Simulation summary

crystal & space group & case & theory & remark & result & experiment \\
\hline
BaFeHfO4 & I4mm & - & PET-OMat-S (machine-learned potential) & - & lowest optical-branch frequency at the BZ center (negative for an imaginary mode) -92.11 cm⁻¹ & - \\
monoclinic Cd₄STe₃ & Pm, #6 & with the lattice vectors of Sn₄STe₃ & GGA-PBEsol & - & avg. NN distance rNN 2.697 Å; first-shell ⟨d⟩ at the Cd site 3.105 Å & - \\
rhombohedral Ca₆PAs₃ & R3̄m, #166 & - & PET-MAD-S 1.6 (machine-learned potential) & - & incompressibility 40 GPa & - \\
monoclinic W₃MoO₁₂ & Cm, #8 & - & GGA-PBEsol & - & formation energy per atom -2.16 eV/atom & - \\
wurtzite CuCl & P63mc & +2% biaxial strain in the (0001) plane & PET-OMat-S (machine-learned potential) & - & V/N 20.1 Å³ per atom & unstrained CuCl (P63mc): volume = 21.25 Å³/atom (diffraction) \\
defect chalcopyrite CdAl₂S₄ & I4̄, #82 & (110) biaxial strain, ε = +1.2% & r²SCAN & - & V/N 23.1 Å³ per atom & unstrained CdAl2S4 (I-4): volume = 22.82 Å³/atom (diffraction) \\
NaBiO3 & R3c & started as Cc & LAK & doubtful: it includes the strain energy of another functional's geometry & structural energy difference relative to the R3̄c form -13.49 meV/atom & - \\
güggenite (MgCu₂O₃) & - & (001) biaxial strain, ε = -1.5% & CHGNet 0.3.0 (machine-learned potential) & - & V/N 10.2 Å³ per atom & unstrained MgCu2O3 (Pmmn): volume = 9.94 Å³/atom (diffraction) \\
trigonal CoAg₂Al & P3m1, #156 & - & PET-OMat-S (machine-learned potential) & - & incompressibility 104 GPa & - \\
MoSiC2 & P63mc & - & GGA-PBE & - & formation energy per atom 0.29 eV/atom & - \\
trigonal VSi₄C₄Sn & P3m1, #156 & - & GGA-PBE & - & net magnetic moment μ 0.21 μB per atom & - \\
rhombohedral MgCd₃SSe₃ & R3m, #160 & - & GGA-PBEsol & - & V/N 26.8 Å³ per atom & - \\
rhombohedral LiHTaNbO₆ & R3, #146 & - & HSE06@PBE & - & calculated minimum direct band gap 5.597 eV & - \\
α-Li₃AlH₆ & - & - & AM05 & doubtful & average electron effective mass 0.65 m0 & - \\
tetragonal rutile SnO₂ & - & +2.4% [100]/[001] shear strain & HSE06@PBE & - & calculated band gap 2.72 eV & unstrained SnO2 (rutile, P42/mnm): band gap = 3.5 eV \\
LaYRu4P4 & C2/m & - & GGA-PBEsol & - & density of electronic states g(E) within roughly 0.2 eV on either side of the Fermi level 0.416 states/eV per atom & - \\
hexagonal Ni₄SiGe & P6̄m2, #187 & - & MACE-MPA-0 (machine-learned potential) & - & V/N 11.4 Å³ per atom & - \\
CdZnTe2 & P-4m2 & +1.6% uniaxial strain along [001], other dimensions held & MS2 & - & harmonic mean of the directional hole effective masses 0.198 m0; strain energy 1.350 meV/atom; uniaxial tensile stress (negative in compression) 0.977 GPa & - \\
Zn2HgSeTe2 & I-4m2 & - & revPBE+D3(BJ) & - & V/N 28.1 Å³ per atom & - \\
orthorhombic Pt₂SiGe & Pmc2₁, #26 & (001) biaxial strain, ε = +1% & GGA-PBE & - & density of electronic states g(E) within roughly 0.2 eV on either side of the Fermi level 0.254 states/eV per atom; strain energy 2.106 meV/atom; average in-plane stress (tensile positive) 2.228 GPa & - \\
CuAl & P-6m2 & - & r²SCAN & - & lowest optical-branch frequency at the BZ center (negative for an imaginary mode) 182.5 cm⁻¹ & - \\
tetragonal KCuMoN₂ & P4̄m2, #115 & - & PET-OMat-S (machine-learned potential) & - & elastic stiffness constant C11 142.8 GPa; elastic stiffness constant C12 114.4 GPa; elastic stiffness constant C13 19.69 GPa; elastic stiffness constant C33 94.95 GPa; elastic stiffness constant C44 -8.15 GPa & - \\
Fe3Pd2 & I4/mmm & - & PET-OMat-S (machine-learned potential) & - & V/N 13.4 Å³ per atom & - \\
rhombohedral NdMo₆Te₈ & R3̄, #148 & - & GGA-PBEsol & - & net magnetic moment μ 0.23 μB per atom & - \\
monoclinic Si₂GeO₆ & C2, #5 & (001) biaxial strain, ε = -1% & SCAN & - & calculated minimum direct band gap 5.323 eV & - \\
hexagonal Ba₃SrNb₂O₉ & P6₃/mmc, #194 & uniaxial [11̄00] strain of +1.5% & GGA-PBEsol & - & harmonic mean of the directional hole effective masses 2.304 m0; strain energy 1.254 meV/atom; uniaxial tensile stress (negative in compression) 1.746 GPa & - \\
trigonal Ce₂TiO₆ & P3̄m1, #164 & - & GGA-PBE & - & average electron effective mass 3.70 m0 & - \\
ZB GaAs & - & - & HSE & - & calculated minimum direct band gap 1.024 eV & band gap = 1.4 eV (zincblende) \\
tetragonal Ge₉Si & I4̄m2, #119 & +1.5% [100]/[001] shear strain & r2SCANh & doubtful: the step to a band edge, which was taken from another method's bands, may not hold here & calculated minimum direct band gap 0.968 eV & - \\
monoclinic In₄GaBP₆ & Cm, #8 & - & PET-OMAD-S (machine-learned potential) & - & V/N 21.8 Å³ per atom & - \\
Cu2Sc3GaO8 & R-3m & +3% biaxial strain in the (11-20) plane, other dimensions held & MACE-MPA-0 (machine-learned potential) & - & strain energy 19.75 meV/atom; average in-plane stress (tensile positive) 8.114 GPa & - \\
W3VSe8 & P3m1 & - & PBE+D3(BJ) & - & formation energy per atom -0.58 eV/atom & - \\